First-principles data

Q: What does r2SCANh give for D03 trimanganese silicide?
A: The Mn spin magnetic moment m_s is 4.00 μ_B.
In experiments on Mn3Si (Fm-3m), the ordered moment is 1.72 μB (single crystal, for Mn, single-crystal neutron diffraction).

Q: What does r2SCAN+rVV10 give for Mn3Sn (P63/mmc)?
A: The Mn spin magnetic moment m_s is 3.80 μ_B.
Measurements on Mn3Sn (P63/mmc) find an ordered moment of 3 μB (hexagonal, AB-stacked breathing kagome, for Mn, neutron diffraction).

Task: estimate the r2SCAN0 result for LuMnO3 (P63cm).
Answer: Mn spin magnetic moment m_s 3.28 μ_B
Measurements on LuMnO3 (P63cm) find an ordered moment of 3.3 μB (for Mn, 10 K, neutron powder diffraction).

Task: estimate the vdW-DF3-opt2 result for cubic perovskite thallium manganese chloride.
Answer: Mn spin magnetic moment m_s 4.19 μ_B
As measured, TlMnCl3 (phase not stated) has an ordered moment of 4.7 μB (for Mn, 77 K).

Q: What does PBE0 give for hexagonal Mn5Si3 (P63/mcm)?
A: The Mn spin magnetic moment m_s is 3.64 μ_B.
Experimentally, it has an ordered moment of 2.3 μB (for Mn, the largest of the sites' moments).

Task: estimate the revPBE result for K2Mn(SO4)2·2H2O (P-1) (remark: it relaxed far from the starting structure).
Answer: Mn spin magnetic moment m_s 4.21 μ_B

Q: What does AM05 give for Cu6La4MnS10 (P-1)?
A: The Mn spin magnetic moment m_s is 4.09 μ_B.

Task: estimate the vdW-DF3-opt2 result for NaMnF3 (Pnma).
Answer: Mn spin magnetic moment m_s 4.12 μ_B

Task: estimate the DFT (LDA) result for rhodochrosite (MnCO3) (R-3c).
Answer: Mn spin magnetic moment m_s 4.00 μ_B
In experiments on it, the ordered moment is 5 μB (calcite, for Mn).

Task: estimate the AM05 result for cubic perovskite potassium manganese trifluoride.
Answer: Mn spin magnetic moment m_s 4.10 μ_B
Experimentally, KMnF3 (Pm-3m) has an ordered moment of 5 μB (perovskite, for Mn).

Task: estimate the SCAN result for MnIrSn (F-43m).
Answer: Mn spin magnetic moment m_s 3.87 μ_B

Task: estimate the revPBE+D3 result for zinc manganite (I4_1/amd).
Answer: Mn spin magnetic moment m_s 3.11 μ_B

Q: What does DFT-HSE06 give for manganese metasilicate (P2_1/c)?
A: The Mn spin magnetic moment m_s is 4.24 μ_B.

Q: What does revPBE+D3 give for perovskite rubidium manganese trifluoride?
A: The Mn spin magnetic moment m_s is 4.20 μ_B.

Q: What does AM05 give for barium manganese fluoride (Cmc2_1)?
A: The Mn spin magnetic moment m_s is 4.08 μ_B.
When it is measured, the ordered moment is 4.8 μB (for Mn, neutron diffraction).

Task: estimate the BEEF-vdW result for B4Mn3 (Immm).
Answer: Mn spin magnetic moment m_s 1.83 μ_B
In experiments on B4Mn3 (Immm), the ordered moment is 0.44 μB (powder, for Mn, Mn at 4(g) site, neutron diffraction).